According to MACE-MPA-0 (machine-learned potential), Cu2CdSnSe3S (Cm) has an energy of formation of -0.4 eV per atom.
According to GGA-PBEsol, Ga2SiS (I-42d) (+1% uniaxial strain along [100]) has a static permittivity of 16.
At the evGW0@r2SCAN level, ScCu3Al2O6 (P-3m1) shows a computed smallest direct gap of 3.427 eV.
According to DD-r2SCANH, K2Li4AsSb (Pmm2) has a computed smallest direct gap of 1.867 eV.
At the LDA level, TaVPd10 (C2/m) (on the lattice of HfTaPd10) shows a net moment of 0.1 μB per atom.
At the HSE level, Cr2Co (Fd-3m) (-1% biaxial strain in the (111) plane) (remark: without LO-TO splitting) shows a top optical phonon of 320 cm⁻¹.
At the r2SCAN+D3(BJ) level, H6O2ICl (R3m) (-3% biaxial strain in the (0001) plane, other dimensions held) shows a lowest optical phonon at the zone centre (negative if imaginary) of 83.19 cm⁻¹.
According to HSE, NbRhNi (P63/mmc) (remark: without LO-TO splitting) has a top optical phonon of 265 cm⁻¹.
Experimentally, unstrained CaMg2N2 (trigonal P-3m1) has a band gap of 3.2 eV (powder, 300 K, diffuse reflectance). According to GLLB-SC, CaMg2N2 (P-3m1) (-2.25% uniaxial strain along [0001], other dimensions held) has a computed band gap of 4.4 eV.
According to r²SCAN, ScCd2BiO6 (R3) has a lowest optical phonon at the zone centre (negative if imaginary) of 93.34 cm⁻¹, a mean electronic relative permittivity of 5.062 and a long-wavelength refractive index (mean over directions) of 2.250.
According to PET-OMat-S (machine-learned potential), In4GaAsSb4 (R3m) (at 6 GPa) (remark: without LO-TO splitting) has a top optical phonon of 228 cm⁻¹.
At the r²SCAN level, Fr2RbK3H6 (Cm) shows a hole mass (harmonic mean over directions) of 0.844 m_e, a highest zone-centre vibration of the computed cell of 759.7 cm⁻¹ and an energy of mixing from FrK2H3 and FrRb2H3 in the P-3m1 structure of 1.703 meV/atom.
At the HSE level, Sc3HfZr2Ni6 (C2/m) (+2% biaxial strain in the (001) plane) shows a volume of 16 Å³ per atom.
At the LDA level, CoPtSi4 (R-3m) shows a volume of 14 Å³ per atom.
At the r2SCAN+rVV10 level, LaYO3 (Imma) shows an energy relative to the Pnma structure of 38.77 meV/atom.
According to GGA-PBEsol, beta-TeO3 (at 2 GPa) (remark: without LO-TO splitting) has a top optical phonon of 806 cm⁻¹.